Computed values

At the r2SCAN level, paraelectric hexagonal GaYO3 shows a static dielectric constant κ of 19.3. At the r2SCAN level, Cr2BiNaO8 in I-4m2, tetragonal shows a static dielectric constant κ of 35.5. At the r2SCAN level, TaO2F in P3_121, trigonal shows a static dielectric constant κ of 22.9. Measurements on TaO2F (alloy, Pm-3m) find a static permittivity of 60 (film, impedance analyser). According to HSE06, cubic Li3Bi in Fm-3m has a static dielectric constant κ of 24.8. According to r2SCAN, marcasite FeTe2 in Pnnm has a static dielectric constant κ of 26.9. According to r²SCAN+rVV10, 2H-MoSe2 has a static dielectric constant κ of 13.2. As measured, MoSe2 (P63/mmc) has a static permittivity of 17.8 (2H, in the basal plane, infrared reflectivity). At the r2SCAN level, MoInBiO6 in Pca2_1, orthorhombic shows a static dielectric constant κ of 25.6. At the r2SCAN level, BiAlB2O6 in R-3, rhombohedral shows a static dielectric constant κ of 16.8. According to r2SCAN, AlNaO2 in Pbca, orthorhombic has a static dielectric constant κ of 7.2. According to r²SCAN+rVV10, Sn2InTlS4 in C2/m, monoclinic has a static dielectric constant κ of 52.4. At the HSE06 level, fluorite-type MgF2 in Fm-3m shows a static dielectric constant κ of 10.7. When MgF2 (phase not stated) is measured, the static permittivity is 5.5 (at radar frequencies). According to r²SCAN+rVV10, SiO2 in Pmn2_1, orthorhombic has a static dielectric constant κ of 3.8. Experiment gives SiO2 (amorphous, fused quartz) a static permittivity of 3.9 (at 1 MHz).